Simulation summary

* Cu2O [Pn-3m], +3% biaxial strain in the (111) plane, other dimensions held: SCAN+rVV10 E_strain 17.08 meV per atom, avg. in-plane stress (+ = tension) 7.366 GPa
* YHfB4 [P6/mmm], 2 + 2 superlattice: PBEsol bulk resistivity at room temperature 13 micro-ohm cm
* Br1 I3 Sn1 [P2_1], pressurized to 3 GPa: HSE06+D3(BJ) (remark: doubtful) calculated bandgap energy 2.2 eV
* Bi1 In1 O8 Ta2 [P-1], biaxial ε∥ = -1.6%, (001) plane: RS-DDH+SOC calculated direct band gap 4.706 eV
* AgGa3As2Te2 [P-4m2]: r2SCAN compression modulus 58 GPa
* Sr2ZrPbO6 [P21/c]: rSCAN (remark: doubtful: it includes the strain energy of another functional's geometry) ΔE_mix vs. Pnma SrZrO3 and Pnma SrPbO3 0.294 meV per atom
* t-hafnium oxide, +1% strain applied along the [110] axis: r2SCAN (remark: without LO-TO splitting) highest optical phonon frequency at Γ 668 cm^-1 [lab value: unstrained HfO2 (P21/c): highest zone-centre phonon = 773 cm⁻¹ (Raman scattering)]
* Ca1 Cd1 K2 P2 [P-4m2]: r2SCAN enthalpy of formation -0.8 eV per atom
* CrN [P-6m2], on the lattice of MoN: WC net magnetization 0.4 μ_B/atom
* I1 La1 O4 Sb2 [P4/mmm]: r²SCAN-L harmonic average of the effective mass of holes over crystal directions 0.641 mₑ
* zinc-blende CdSe [F-43m], +2% biaxial strain in the (110) plane: PBEsol calculated bandgap energy 0.3 eV [lab value: unstrained CdSe (zincblende, F-43m): band gap = 1.7 eV (300 K)]
* Hf2 S3 Se5 Zr2 [P3m1], +3% biaxial (0001) strain at constant perpendicular cell length: HSE06+D3(BJ) calculated bandgap energy 1.1 eV
* Ta3 V2 W1 [Cmmm], lattice parameters set to Ta3Nb2W values: PET-MAD-S 1.6 (machine-learned potential) (remark: without LO-TO splitting) highest optical phonon frequency at Γ 221 cm^-1
* Ag2ZnGeSe3S [Cm]: PET-OMAD-S (machine-learned potential) enthalpy of formation -0.3 eV per atom
* tetragonal perovskite potassium niobate: HSE06 calculated bandgap energy 2.9 eV
* Be3 Cd2 S3 Se2 [R3m]: PBEsol compression modulus 68 GPa
* Ag1 Ru2 [P-6m2]: r2SCAN volume per atom 15 Å³/atom
* Zn7Rh [Fm-3m]: PET-OMat-S (machine-learned potential) softest optical mode frequency at q = 0 (negative if unstable) 88.67 cm^-1
* Al1 K1 Si1 [P6_3/mmc]: PET-OMat-S+D3(BJ) (machine-learned potential) enthalpy of formation 0.0 eV per atom
* Mn2ZnGaGe2 [Cmcm]: PBEsol+DMFT calculated bandgap energy 0.0 eV
* Ag3Ga [Pm-3m], +0.8% biaxial strain in the (111) plane: HSE06 calculated bandgap energy 0.0 eV
* Ca2 Ru1 Zn6 [P-3m1]: r2SCAN mass density 5.902 g cm⁻³, average nearest-neighbour interatomic distance 2.664 angstrom, cell parameter a 5.662 angstrom, lattice constant c 5.812 angstrom, mean distance d_avg of the 6 nearest atoms from the Ru site 2.557 angstrom
* Cs3TaO2S2 [Imm2], at 0.5 GPa: PBEsol softest optical mode frequency at q = 0 (negative if unstable) -48.48 cm^-1, one-third of the trace of the high-frequency dielectric tensor 3.210, mean long-wavelength refractive index 1.792
* BaIr2B2 [Fddd]: r2SCAN mass density 11.21 g cm⁻³, average nearest-neighbour interatomic distance 2.350 angstrom, cell parameter a 6.220 angstrom, lattice parameter b 9.561 angstrom, lattice constant c 10.83 angstrom, mean distance d_avg of the 24 nearest atoms from the Ba site 3.463 angstrom